Relaxed structures from a DFT study of Co on Sb's site in Sb2Te3 (R-3m)

They can include metastable forms and reference structures, such as a clean host or a free molecule. Learned potentials proposed many of the starting structures, and made any amorphous part.

A periodic cell (CoSb37Te57), relaxed in r2SCAN+rVV10:
95
Lattice="-4.2864 9.8991 -10.3073 -15.0026 3.7122 0 -4.2864 12.3739 10.3073" pbc="T T T"
Te -4.292 9.896 -10.29
Sb -17.141 12.363 -8.313
Sb -12.858 12.381 -8.323
Sb -8.579 12.37 -8.325
Te -4.288 7.405 -6.627
Te -14.999 11.127 -6.62
Te -10.716 11.125 -6.626
Te -6.436 11.139 -6.624
Te -17.147 14.848 -6.619
Te -12.842 14.87 -6.623
Te -8.57 14.865 -6.641
Te -10.72 6.165 -3.678
Te -6.431 6.178 -3.675
Te -17.145 9.887 -3.684
Te -12.854 9.883 -3.679
Te -8.566 9.884 -3.68
Te -4.289 9.887 -3.691
Te -14.986 13.592 -3.686
Te -10.679 13.59 -3.655
Te -6.426 13.604 -3.68
Te -17.144 17.31 -3.69
Te -12.856 17.311 -3.663
Te -8.59 17.318 -3.669
Sb -12.862 4.934 -1.976
Sb -8.58 4.934 -1.963
Sb -4.284 4.923 -2.008
Sb -14.993 8.632 -1.981
Sb -10.72 8.645 -1.971
Sb -6.429 8.649 -1.978
Sb -17.136 12.359 -1.992
Sb -8.585 12.369 -2.011
Sb -19.289 16.079 -1.99
Sb -14.983 16.082 -2.027
Sb -6.441 16.094 -1.968
Sb -17.156 19.8 -1.98
Sb -12.867 19.81 -1.954
Sb -8.578 19.791 -1.976
Sb -12.859 12.339 -1.933
Sb -10.695 16.078 -1.911
Te -10.714 3.704 0.012
Te -6.426 3.707 -0.01
Te -2.15 3.699 -0.012
Te -12.859 7.416 -0.002
Te -8.57 7.416 -0.007
Te -14.998 11.112 -0.027
Te -10.712 11.129 -0.014
Te -12.867 14.833 -0.008
Te -8.58 14.822 0
Te -15.014 18.544 -0.017
Te -10.722 18.545 0.018
Te -19.293 18.551 -0.019
Te -21.439 22.261 0.011
Te -17.154 22.264 0.002
Te -12.873 22.263 0.018
Te -17.363 14.705 0.143
Te -4.284 7.68 0.16
Te -6.198 10.99 0.162
Co -4.288 9.889 1.674
Sb -6.396 6.22 1.937
Sb -17.188 9.924 1.947
Sb -8.519 9.899 1.945
Sb -6.408 13.534 1.945
Sb -15.064 13.605 1.942
Sb -17.172 17.252 1.931
Sb -15.009 6.2 1.983
Sb -10.707 6.191 2.003
Sb -12.855 9.892 2.004
Sb -10.739 13.584 1.99
Sb -12.874 17.3 1.982
Sb -8.565 17.289 1.982
Sb -19.304 20.998 2.003
Sb -15.031 21.003 1.988
Sb -10.722 21.031 1.992
Te -6.08 8.854 3.302
Te -17.504 12.559 3.303
Te -19.292 15.658 3.309
Te -15.016 8.693 3.681
Te -10.684 8.658 3.69
Te -12.905 12.358 3.69
Te -8.558 12.356 3.667
Te -6.412 16.035 3.686
Te -15.038 16.055 3.661
Te -10.727 16.069 3.68
Te -17.178 19.74 3.684
Te -12.875 19.777 3.682
Te -15.038 11.147 6.621
Te -10.712 11.14 6.633
Te -6.434 11.124 6.636
Te -17.163 14.833 6.629
Te -12.87 14.837 6.636
Te -19.294 18.504 6.624
Te -8.576 14.866 6.657
Sb -15.021 13.608 8.335
Sb -10.749 13.602 8.372
Sb -6.418 13.591 8.368

A periodic cell (CoSb37Te57, charge -2, net moment 2 μB), relaxed in r2SCAN+rVV10:
95
Lattice="-4.2864 9.8991 -10.3073 -15.0026 3.7122 0 -4.2864 12.3739 10.3073" pbc="T T T"
Te -19.282 13.611 -10.302
Sb -17.148 12.376 -8.332
Sb -12.855 12.384 -8.316
Sb -8.565 12.362 -8.339
Te -4.287 7.413 -6.629
Te -14.999 11.141 -6.621
Te -10.707 11.131 -6.629
Te -6.431 11.136 -6.632
Te -17.151 14.854 -6.624
Te -12.848 14.871 -6.609
Te -8.567 14.873 -6.606
Te -10.699 6.185 -3.69
Te -6.402 6.198 -3.655
Te -17.145 9.909 -3.662
Te -12.84 9.897 -3.694
Te -8.542 9.902 -3.662
Te -4.275 9.903 -3.681
Te -15.004 13.612 -3.666
Te -10.679 13.59 -3.67
Te -6.413 13.601 -3.664
Te -17.141 17.309 -3.669
Te -12.865 17.303 -3.673
Te -8.566 17.323 -3.7
Sb -12.854 4.947 -2
Sb -8.545 4.963 -1.973
Sb -14.985 8.66 -1.99
Sb -10.686 8.665 -1.983
Sb -17.125 12.385 -1.956
Sb -12.811 12.365 -1.968
Sb -10.725 16.046 -1.99
Sb -19.276 16.076 -1.955
Sb -6.439 16.088 -1.985
Sb -17.136 19.808 -1.999
Sb -12.872 19.753 -2.018
Sb -8.591 19.79 -2.014
Sb -4.27 5.056 -1.88
Sb -6.391 8.683 -1.937
Sb -8.483 12.33 -1.888
Sb -15.062 16.035 -1.915
Te -10.709 3.711 0.005
Te -6.426 3.711 -0.013
Te -2.132 3.708 -0.012
Te -12.85 7.423 -0.003
Te -8.565 7.421 -0.004
Te -14.993 11.126 -0.007
Te -10.709 11.132 -0.013
Te -12.842 14.837 -0.008
Te -8.567 14.844 -0.005
Te -19.283 18.563 0
Te -14.996 18.563 -0.014
Te -10.713 18.551 0.005
Te -21.426 22.273 0.006
Te -17.142 22.274 0.008
Te -12.857 22.273 0.014
Te -4.28 7.562 0.077
Te -6.311 11.073 0.064
Te -17.231 14.789 0.05
Sb -15.006 6.19 1.973
Sb -10.7 6.188 1.988
Sb -6.401 6.245 2.024
Sb -12.851 9.891 1.994
Sb -8.5 9.882 2.024
Sb -17.159 9.954 2.011
Sb -15.065 13.584 1.994
Sb -10.716 13.593 1.982
Sb -6.381 13.565 2.006
Sb -17.195 17.273 1.992
Sb -12.883 17.301 1.967
Sb -8.572 17.3 1.975
Sb -19.294 21.026 1.978
Sb -15.022 21.009 1.978
Sb -10.721 21.01 1.961
Co -4.291 9.885 2.062
Te -6.23 8.77 3.488
Te -17.338 12.489 3.47
Te -19.279 15.846 3.465
Te -15.004 8.683 3.689
Te -10.686 8.659 3.692
Te -12.873 12.368 3.682
Te -8.549 12.356 3.701
Te -15.025 16.063 3.683
Te -10.719 16.071 3.677
Te -6.42 16.06 3.688
Te -17.161 19.769 3.685
Te -12.862 19.779 3.676
Te -15.009 11.147 6.611
Te -10.707 11.134 6.609
Te -6.417 11.126 6.607
Te -17.14 14.845 6.608
Te -12.839 14.85 6.618
Te -19.281 18.543 6.611
Te -8.56 14.886 6.651
Sb -14.994 13.613 8.312
Sb -6.44 13.631 8.326
Sb -10.685 13.652 8.333

A periodic cell (CoSb37Te57, charge -1, net moment 3 μB), relaxed in r2SCAN+rVV10 with forces of up to 0.13 eV/Å left:
95
Lattice="-4.2864 9.8991 -10.3073 -15.0026 3.7122 0 -4.2864 12.3739 10.3073" pbc="T T T"
Te -19.285 13.611 -10.303
Sb -17.139 12.375 -8.337
Sb -12.854 12.382 -8.33
Sb -8.569 12.374 -8.344
Te -4.279 7.415 -6.637
Te -14.994 11.142 -6.627
Te -10.707 11.136 -6.631
Te -6.429 11.145 -6.639
Te -17.144 14.855 -6.632
Te -12.846 14.867 -6.634
Te -8.568 14.868 -6.632
Te -10.711 6.179 -3.687
Te -6.415 6.194 -3.672
Te -17.144 9.904 -3.674
Te -12.85 9.896 -3.688
Te -8.554 9.901 -3.667
Te -4.277 9.897 -3.69
Te -15.002 13.609 -3.671
Te -10.683 13.596 -3.66
Te -6.421 13.605 -3.67
Te -17.145 17.314 -3.672
Te -12.868 17.306 -3.667
Te -8.571 17.322 -3.686
Sb -12.859 4.945 -1.989
Sb -8.562 4.952 -1.974
Sb -14.994 8.653 -1.988
Sb -10.708 8.661 -1.979
Sb -6.412 8.665 -1.969
Sb -17.132 12.379 -1.97
Sb -12.835 12.364 -1.963
Sb -19.28 16.081 -1.973
Sb -10.718 16.07 -1.965
Sb -6.44 16.091 -1.979
Sb -17.149 19.808 -1.985
Sb -12.867 19.777 -1.986
Sb -8.581 19.793 -1.99
Sb -4.277 4.997 -1.934
Sb -8.536 12.357 -1.933
Sb -15.035 16.06 -1.942
Te -10.709 3.712 -0.002
Te -6.425 3.712 -0.016
Te -2.139 3.711 -0.016
Te -12.855 7.424 -0.01
Te -8.567 7.424 -0.011
Te -14.995 11.127 -0.015
Te -10.71 11.134 -0.013
Te -12.848 14.837 -0.003
Te -8.567 14.839 0.001
Te -19.286 18.56 -0.008
Te -15.003 18.56 -0.009
Te -10.715 18.555 0.01
Te -21.427 22.271 0.004
Te -17.145 22.273 0.002
Te -12.859 22.274 0.01
Te -4.284 7.554 0.065
Te -6.305 11.064 0.067
Te -17.247 14.787 0.056
Co -4.301 9.904 1.866
Sb -15.001 6.197 1.97
Sb -10.704 6.195 1.98
Sb -6.401 6.234 1.974
Sb -17.167 9.945 1.972
Sb -12.85 9.898 1.984
Sb -8.507 9.886 1.983
Sb -15.067 13.596 1.974
Sb -10.715 13.593 1.98
Sb -6.392 13.558 1.971
Sb -17.177 17.277 1.965
Sb -12.87 17.311 1.968
Sb -8.563 17.302 1.973
Sb -19.288 21.024 1.98
Sb -15.015 21.022 1.974
Sb -10.713 21.028 1.967
Te -6.227 8.762 3.467
Te -17.357 12.485 3.452
Te -19.272 15.849 3.459
Te -15.003 8.685 3.672
Te -10.692 8.661 3.676
Te -12.878 12.369 3.674
Te -8.545 12.354 3.682
Te -15.02 16.067 3.674
Te -10.718 16.075 3.675
Te -6.415 16.057 3.674
Te -17.157 19.769 3.675
Te -12.859 19.79 3.673
Te -15.018 11.143 6.618
Te -10.71 11.131 6.622
Te -6.426 11.127 6.623
Te -17.149 14.841 6.617
Te -12.85 14.849 6.625
Te -8.566 14.874 6.647
Te -19.287 18.537 6.614
Sb -15.005 13.613 8.322
Sb -10.705 13.624 8.341
Sb -6.433 13.614 8.333

A periodic cell (CoSb19Te30), relaxed in HSE06 with forces of up to 0.10 eV/Å left:
50
Lattice="10.7161 -3.7122 0 -4.2864 2.4748 -10.3073 0 14.8487 0" pbc="T T T"
Te -2.148 6.203 -10.252
Te 2.147 6.169 -10.284
Te 6.431 6.189 -10.268
Te 0.001 9.889 -10.297
Te 0.201 2.344 -10.157
Te 4.065 2.348 -10.152
Te 2.157 13.837 -10.19
Co 2.114 1.221 -8.682
Sb 0.06 12.402 -8.374
Sb 4.258 12.399 -8.388
Sb -2.085 16.104 -8.375
Sb 6.342 1.25 -8.345
Sb 0 4.861 -8.33
Sb 4.267 4.881 -8.341
Sb 2.159 8.64 -8.297
Sb -2.106 8.655 -8.262
Sb 6.451 8.707 -8.27
Te 3.896 0.195 -7.041
Te 2.121 3.241 -7.034
Te 0.332 15.026 -7.048
Te -2.179 3.693 -6.656
Te 2.132 11.175 -6.676
Te 6.416 11.197 -6.66
Te 6.408 3.711 -6.649
Te 0.013 7.404 -6.621
Te 4.265 7.427 -6.645
Te -2.12 11.236 -6.62
Te 6.432 -1.222 -3.693
Te 4.285 9.882 -3.65
Te 8.597 9.895 -3.666
Te 0.054 2.49 -3.561
Te 4.305 2.512 -3.599
Te 8.598 2.464 -3.593
Te 6.449 6.188 -3.595
Te 0.013 9.865 -3.609
Te 2.166 13.616 -3.648
Te 2.12 6.16 -3.549
Sb 8.593 -2.49 -1.983
Sb 2.136 1.244 -1.977
Sb 6.428 1.256 -1.976
Sb 6.424 8.652 -2.005
Sb -0.002 12.37 -1.96
Sb 4.291 12.377 -2.023
Sb 0.009 5.018 -1.878
Sb 4.263 4.963 -1.862
Sb 8.574 4.972 -1.884
Sb 2.129 8.703 -1.892
Te -0.013 0.017 -0.028
Te 8.568 7.433 -0.003
Te 2.134 11.154 -0.014

A periodic cell (CoSb19Te30, net moment 2 μB), relaxed in HSE06:
50
Lattice="10.7161 -3.7122 0 -4.2864 2.4748 -10.3073 0 14.8487 0" pbc="T T T"
Te -2.142 6.211 -10.3
Te 2.15 6.176 -10.297
Te 2.161 13.704 -10.279
Te 0.081 2.411 -10.239
Te 4.188 2.423 -10.213
Co 2.127 1.219 -8.563
Sb 4.276 12.422 -8.365
Sb 6.357 1.22 -8.329
Sb 0.01 4.861 -8.326
Sb 4.244 4.882 -8.301
Sb -2.133 8.647 -8.295
Sb 2.14 8.646 -8.294
Sb 6.437 8.695 -8.266
Sb 0.034 12.422 -8.35
Sb -2.092 16.083 -8.348
Te 4.117 0.087 -6.855
Te 2.119 3.48 -6.863
Te 0.141 14.925 -6.871
Te 2.125 11.199 -6.65
Te -2.145 3.685 -6.63
Te 6.408 3.708 -6.618
Te -0.016 7.43 -6.628
Te 4.246 7.44 -6.619
Te -2.149 11.193 -6.624
Te 6.411 11.166 -6.638
Te 6.432 -1.243 -3.726
Te 4.282 9.884 -3.685
Te 8.613 9.896 -3.692
Te 2.172 13.616 -3.682
Te 0.037 2.507 -3.617
Te 4.31 2.491 -3.629
Te 8.593 2.461 -3.631
Te 2.133 6.187 -3.579
Te 6.44 6.166 -3.648
Te 0.013 9.884 -3.636
Sb 8.605 -2.483 -2.007
Sb 2.165 1.253 -1.969
Sb 6.436 1.256 -2.015
Sb 6.446 8.653 -2.007
Sb 0.013 12.373 -1.97
Sb 4.299 12.367 -2.049
Sb -0.012 4.987 -1.88
Sb 4.269 4.982 -1.881
Sb 8.566 4.97 -1.913
Sb 2.123 8.672 -1.902
Te -0.01 0.028 -0.03
Te 0.007 7.445 0.001
Te 4.291 7.414 -0.001
Te 8.562 7.428 -0.029
Te 2.13 11.154 -0.007

A periodic cell (CoSb19Te30, charge -1, net moment 3 μB), relaxed in HSE06 with forces of up to 0.12 eV/Å left:
50
Lattice="10.7161 -3.7122 0 -4.2864 2.4748 -10.3073 0 14.8487 0" pbc="T T T"
Te -2.145 6.201 -10.288
Te 2.154 6.18 -10.298
Te -4.282 9.905 -10.294
Te 2.148 13.717 -10.274
Te 0.085 2.423 -10.249
Te 4.191 2.423 -10.238
Co 2.124 1.219 -8.449
Sb 0.045 12.42 -8.382
Sb 4.283 12.398 -8.379
Sb -2.085 16.07 -8.374
Sb 6.363 1.226 -8.333
Sb 0.003 4.891 -8.322
Sb 4.251 4.904 -8.322
Sb 2.147 8.647 -8.326
Sb -2.14 8.665 -8.298
Sb 6.445 8.681 -8.325
Te 4.104 0.084 -6.861
Te 2.115 3.477 -6.868
Te 0.125 14.918 -6.86
Te -2.16 3.7 -6.657
Te 4.255 7.427 -6.655
Te -2.149 11.195 -6.658
Te 2.13 11.181 -6.682
Te 6.412 11.166 -6.68
Te 6.405 3.716 -6.639
Te -0.005 7.424 -6.635
Te 6.431 -1.231 -3.685
Te 8.597 9.917 -3.662
Te 2.171 13.632 -3.656
Te 0.043 2.498 -3.594
Te 4.316 2.48 -3.611
Te 8.6 2.452 -3.622
Te 2.139 6.165 -3.587
Te 6.441 6.178 -3.623
Te 0.01 9.871 -3.648
Te 4.304 9.893 -3.649
Sb 8.613 -2.463 -1.976
Sb 6.445 1.252 -1.977
Sb 6.437 8.692 -1.965
Sb 0.006 12.381 -1.995
Sb 4.291 12.384 -2.014
Sb 2.172 1.249 -1.922
Sb -0.025 4.951 -1.871
Sb 4.271 4.974 -1.907
Sb 8.546 4.965 -1.931
Sb 2.126 8.662 -1.943
Te -0.012 0.013 -0.034
Te 4.286 7.417 -0.004
Te 8.565 7.423 -0.021
Te 2.131 11.147 -0.014

A periodic cell (CoSb19Te30, charge -2, net moment 2 μB), relaxed in HSE06 with forces of up to 0.17 eV/Å left:
50
Lattice="10.7161 -3.7122 0 -4.2864 2.4748 -10.3073 0 14.8487 0" pbc="T T T"
Te 0.076 2.437 -10.262
Te -2.146 6.202 -10.304
Te 2.151 6.186 -10.301
Te 2.15 13.701 -10.287
Te 4.193 2.422 -10.24
Co 2.143 1.221 -8.386
Sb 0.039 12.445 -8.367
Sb -2.059 16.058 -8.351
Sb 6.36 1.205 -8.318
Sb 0.031 4.877 -8.31
Sb 4.224 4.893 -8.318
Sb -2.153 8.663 -8.317
Sb 2.143 8.655 -8.334
Sb 6.443 8.678 -8.335
Sb 4.293 12.431 -8.349
Te 4.129 0.079 -6.859
Te 2.117 3.498 -6.877
Te 0.123 14.914 -6.87
Te -2.142 3.693 -6.657
Te -0.017 7.436 -6.654
Te 4.245 7.433 -6.675
Te -2.162 11.184 -6.666
Te 2.127 11.196 -6.678
Te 6.417 11.157 -6.686
Te 6.393 3.705 -6.646
Te 6.443 -1.236 -3.688
Te 0.011 9.882 -3.658
Te 8.597 9.918 -3.663
Te 2.169 13.632 -3.651
Te 8.594 2.446 -3.634
Te 0.042 2.494 -3.593
Te 4.321 2.465 -3.618
Te 2.129 6.156 -3.593
Te 6.437 6.183 -3.632
Te 4.304 9.904 -3.648
Sb 8.622 -2.463 -1.966
Sb 6.456 1.243 -1.983
Sb 8.53 4.976 -1.952
Sb -0.004 12.388 -1.998
Sb 4.306 12.384 -2.009
Sb 2.222 1.23 -1.88
Sb -0.056 4.912 -1.854
Sb 4.263 4.986 -1.925
Sb 2.103 8.634 -1.939
Sb 6.429 8.748 -1.922
Te -0.003 0.011 -0.035
Te 0.001 7.433 0
Te 4.28 7.418 -0.014
Te 8.564 7.42 -0.029
Te 2.131 11.148 -0.015

A periodic cell (CoSb19Te30, net moment 2 μB), relaxed in HSE06:
50
Lattice="10.7161 -3.7122 0 -4.2864 2.4748 -10.3073 0 14.8487 0" pbc="T T T"
Te -2.16 6.215 -10.296
Te 0.219 2.34 -10.109
Te 4.102 2.356 -10.134
Co 2.145 1.294 -8.514
Sb 6.323 1.249 -8.359
Sb 0.03 12.41 -8.363
Sb 4.274 12.404 -8.392
Sb -2.033 16.107 -8.356
Sb -2.176 8.669 -8.305
Sb 2.127 8.652 -8.307
Sb 6.44 8.735 -8.279
Sb 0.007 4.893 -8.247
Sb 4.209 4.924 -8.247
Te 3.999 0.134 -6.96
Te 0.29 14.969 -6.964
Te 2.103 3.615 -6.753
Te 2.127 11.173 -6.68
Te -2.136 3.676 -6.608
Te 6.375 3.72 -6.618
Te -0.042 7.452 -6.623
Te 4.252 7.457 -6.619
Te -2.145 11.204 -6.628
Te 6.415 11.178 -6.648
Te 6.445 -1.249 -3.711
Te 6.42 6.118 -3.692
Te 0.003 9.869 -3.652
Te 4.292 9.89 -3.672
Te 8.618 9.883 -3.694
Te 2.182 13.609 -3.66
Te 8.588 2.419 -3.644
Te 0.078 2.463 -3.571
Te 4.307 2.457 -3.65
Te 2.118 6.181 -3.596
Sb 8.603 -2.503 -1.961
Sb 2.174 1.258 -1.974
Sb 6.44 1.252 -2.025
Sb 8.519 4.963 -1.974
Sb 6.442 8.702 -1.97
Sb 0.004 12.359 -1.999
Sb 4.313 12.366 -2.024
Sb 0.031 5.017 -1.865
Sb 4.294 4.982 -1.921
Sb 2.115 8.673 -1.917
Te 6.461 11.099 -0.061
Te 0.002 0.01 -0.021
Te 6.422 3.692 -0.009
Te 10.708 3.734 -0.006
Te 4.275 7.393 -0.013
Te 8.564 7.402 -0.037
Te 2.138 11.155 -0.007

A periodic cell (CoSb19Te30, net moment 4 μB), relaxed in HSE06:
50
Lattice="10.7161 -3.7122 0 -4.2864 2.4748 -10.3073 0 14.8487 0" pbc="T T T"
Te -2.15 6.198 -10.304
Te 0.128 2.378 -10.184
Te 4.182 2.404 -10.195
Co 2.133 1.277 -8.487
Sb 6.332 1.232 -8.354
Sb 4.284 12.415 -8.364
Sb 0.01 4.88 -8.279
Sb 4.236 4.916 -8.27
Sb 2.121 8.649 -8.319
Sb -2.169 8.656 -8.332
Sb 6.437 8.715 -8.292
Sb 0.014 12.418 -8.332
Sb -2.047 16.1 -8.347
Te 4.111 0.085 -6.851
Te 2.118 3.529 -6.806
Te 0.148 14.904 -6.832
Te 2.123 11.172 -6.671
Te 6.411 11.154 -6.656
Te -2.135 3.688 -6.624
Te 6.396 3.723 -6.628
Te -0.034 7.439 -6.64
Te 4.242 7.446 -6.635
Te -2.158 11.183 -6.643
Te 6.45 -1.254 -3.711
Te 8.59 2.434 -3.653
Te 6.425 6.167 -3.661
Te 0.006 9.88 -3.655
Te 4.288 9.904 -3.661
Te 8.606 9.902 -3.67
Te 2.182 13.605 -3.67
Te 0.066 2.475 -3.604
Te 4.322 2.463 -3.649
Te 2.124 6.188 -3.588
Sb 8.607 -2.476 -1.971
Sb 2.17 1.249 -1.987
Sb 6.443 1.253 -2.04
Sb 8.527 4.965 -1.982
Sb 6.447 8.719 -1.96
Sb -0.002 12.367 -1.986
Sb 4.311 12.376 -2.03
Sb 0.02 4.991 -1.876
Sb 4.294 4.988 -1.912
Sb 2.114 8.676 -1.916
Te 0.007 0.013 -0.018
Te 6.428 3.696 -0.015
Te 10.71 3.719 -0.01
Te 4.281 7.406 -0.014
Te 8.56 7.418 -0.037
Te 2.133 11.152 -0.004
Te 6.456 11.184 -0.004

A periodic cell (CoSb19Te30, charge -1, net moment 1 μB), relaxed in HSE06:
50
Lattice="10.7161 -3.7122 0 -4.2864 2.4748 -10.3073 0 14.8487 0" pbc="T T T"
Te -2.153 6.201 -10.293
Te 0.234 2.349 -10.108
Te 4.112 2.349 -10.132
Co 2.142 1.288 -8.534
Sb 6.323 1.262 -8.374
Sb 0.022 12.407 -8.352
Sb 4.264 12.412 -8.406
Sb -2.025 16.117 -8.359
Sb 0.03 4.889 -8.263
Sb 4.218 4.924 -8.274
Sb -2.163 8.657 -8.333
Sb 2.126 8.65 -8.339
Sb 6.431 8.735 -8.32
Te 3.983 0.143 -6.976
Te 0.282 14.968 -6.966
Te 2.124 3.62 -6.755
Te 4.252 7.453 -6.657
Te -2.15 11.209 -6.661
Te 2.125 11.162 -6.696
Te 6.41 11.175 -6.686
Te -2.117 3.676 -6.619
Te 6.388 3.712 -6.646
Te -0.036 7.459 -6.647
Te 6.451 -1.244 -3.699
Te 6.419 6.127 -3.681
Te -0.003 9.876 -3.651
Te 4.289 9.905 -3.655
Te 8.617 9.905 -3.678
Te 2.169 13.606 -3.656
Te 0.094 2.441 -3.572
Te 4.317 2.446 -3.623
Te 8.598 2.422 -3.643
Te 2.122 6.167 -3.604
Sb 2.163 1.238 -1.955
Sb 6.441 1.245 -2.019
Sb 8.507 4.964 -1.972
Sb 6.428 8.73 -1.957
Sb -0.007 12.355 -1.986
Sb 4.291 12.368 -2.027
Sb 8.602 -2.513 -1.948
Sb 0.022 4.999 -1.883
Sb 4.285 4.988 -1.925
Sb 2.091 8.673 -1.92
Te 6.456 11.12 -0.073
Te 6.426 3.699 -0.012
Te -0.011 7.431 -0.028
Te 4.275 7.408 -0.022
Te 8.558 7.409 -0.043
Te 2.143 11.148 -0.022
Te 0 14.845 -0.021

A periodic cell (CoSb19Te30, charge -1, net moment 3 μB), relaxed in HSE06:
50
Lattice="10.7161 -3.7122 0 -4.2864 2.4748 -10.3073 0 14.8487 0" pbc="T T T"
Te -2.143 6.19 -10.299
Te 0.125 2.393 -10.201
Te 4.19 2.399 -10.2
Co 2.133 1.28 -8.512
Sb 6.331 1.241 -8.373
Sb -2.153 8.655 -8.35
Sb 4.285 12.416 -8.381
Sb -2.043 16.102 -8.353
Sb 0.019 4.881 -8.297
Sb 4.239 4.91 -8.295
Sb 2.123 8.646 -8.344
Sb 6.434 8.711 -8.325
Sb 0.017 12.422 -8.338
Te 4.104 0.089 -6.868
Te 2.128 3.501 -6.829
Te 0.144 14.913 -6.843
Te 6.405 3.715 -6.654
Te -0.027 7.435 -6.655
Te 4.244 7.436 -6.665
Te -2.156 11.187 -6.667
Te 2.126 11.167 -6.689
Te 6.403 11.152 -6.688
Te -2.122 3.689 -6.641
Te 6.449 -1.245 -3.699
Te 8.601 2.437 -3.652
Te 0.002 9.881 -3.651
Te 8.594 9.919 -3.659
Te 2.169 13.611 -3.664
Te 0.073 2.465 -3.605
Te 4.332 2.46 -3.629
Te 2.133 6.162 -3.595
Te 6.431 6.174 -3.649
Te 4.289 9.91 -3.648
Sb 8.606 -2.481 -1.959
Sb 2.16 1.242 -1.969
Sb 6.443 1.25 -2.026
Sb 8.519 4.963 -1.966
Sb 6.427 8.737 -1.952
Sb -0.012 12.369 -1.978
Sb 4.29 12.382 -2.024
Sb 0.014 4.98 -1.895
Sb 4.289 4.994 -1.909
Sb 2.096 8.68 -1.92
Te 0.006 0.004 -0.03
Te 6.435 3.699 -0.014
Te -0.006 7.418 -0.02
Te 4.281 7.417 -0.017
Te 8.558 7.417 -0.037
Te 2.132 11.146 -0.023
Te 6.449 11.207 -0.011

A periodic cell (CoSb19Te30), relaxed in DD-RSH-CAM with forces of up to 0.16 eV/Å left:
50
Lattice="10.7161 -3.7122 0 -4.2864 2.4748 -10.3073 0 14.8487 0" pbc="T T T"
Te 2.147 6.169 -10.283
Te 6.429 6.186 -10.264
Te 0 9.891 -10.293
Te 0.174 2.36 -10.181
Te 4.086 2.363 -10.169
Te -2.149 6.198 -10.246
Te 2.159 13.809 -10.213
Co 2.109 1.221 -8.669
Sb 0.06 12.402 -8.366
Sb 4.258 12.4 -8.379
Sb -2.085 16.103 -8.363
Sb 6.341 1.25 -8.333
Sb 0.002 4.866 -8.316
Sb 4.264 4.884 -8.324
Sb 2.158 8.641 -8.289
Sb -2.109 8.659 -8.252
Sb 6.45 8.704 -8.265
Te 3.902 0.192 -6.977
Te 2.118 3.254 -6.964
Te 0.32 15.016 -6.978
Te -2.181 3.7 -6.625
Te 6.408 3.713 -6.615
Te 0.011 7.403 -6.591
Te 4.267 7.428 -6.613
Te -2.119 11.238 -6.587
Te 2.131 11.173 -6.643
Te 6.413 11.202 -6.633
Te 6.428 -1.223 -3.728
Te 4.286 9.878 -3.688
Te 8.604 9.895 -3.702
Te 2.164 13.611 -3.683
Te 0.049 2.503 -3.6
Te 4.309 2.518 -3.626
Te 8.602 2.464 -3.628
Te 2.133 6.166 -3.582
Te 6.452 6.17 -3.637
Te 0.017 9.862 -3.64
Sb 8.595 -2.488 -2
Sb 2.127 1.247 -1.992
Sb 6.43 1.256 -1.989
Sb 6.426 8.638 -2.023
Sb -0.002 12.369 -1.97
Sb 4.288 12.373 -2.035
Sb 0.016 5.018 -1.892
Sb 4.267 4.965 -1.873
Sb 8.574 4.969 -1.895
Sb 2.132 8.701 -1.904
Te -0.009 0.015 -0.027
Te 8.565 7.433 -0.001
Te 2.135 11.155 -0.012

A periodic cell (CoSb19Te30, net moment 4 μB), relaxed in DD-RSH-CAM with forces of up to 0.10 eV/Å left:
50
Lattice="10.7161 -3.7122 0 -4.2864 2.4748 -10.3073 0 14.8487 0" pbc="T T T"
Te 0.061 2.422 -10.261
Te -2.147 6.209 -10.306
Te 2.149 6.178 -10.296
Te -4.277 9.917 -10.305
Te 0.008 9.887 -10.304
Te -2.152 13.63 -10.305
Te 2.16 13.689 -10.292
Te 4.21 2.443 -10.245
Co 2.124 1.209 -8.526
Sb 6.363 1.219 -8.311
Sb 0.011 4.88 -8.317
Sb 4.247 4.902 -8.288
Sb -2.138 8.651 -8.294
Sb 2.137 8.654 -8.29
Sb 6.437 8.683 -8.278
Sb 0.018 12.416 -8.332
Sb 4.275 12.413 -8.347
Sb -2.107 16.076 -8.331
Te 4.15 0.069 -6.789
Te 2.113 3.524 -6.806
Te 0.083 14.899 -6.789
Te -2.156 3.7 -6.604
Te 6.408 3.713 -6.593
Te -0.02 7.427 -6.61
Te 4.251 7.438 -6.602
Te -2.153 11.178 -6.604
Te 2.122 11.196 -6.62
Te 6.408 11.161 -6.619
Te 6.432 -1.242 -3.75
Te 0.033 2.513 -3.654
Te 4.312 2.49 -3.66
Te 8.595 2.463 -3.664
Te 6.446 6.152 -3.683
Te 0.022 9.882 -3.665
Te 4.291 9.884 -3.708
Te 8.616 9.895 -3.712
Te 2.173 13.618 -3.71
Te 2.15 6.197 -3.614
Sb 8.594 -2.469 -2.016
Sb 2.162 1.257 -1.975
Sb 6.436 1.254 -2.013
Sb 6.454 8.648 -2.025
Sb 0.014 12.379 -1.982
Sb 4.299 12.371 -2.05
Sb -0.009 4.98 -1.906
Sb 4.277 4.974 -1.906
Sb 8.577 4.962 -1.939
Sb 2.136 8.669 -1.921
Te -0.009 0.029 -0.03
Te 8.564 7.423 -0.021
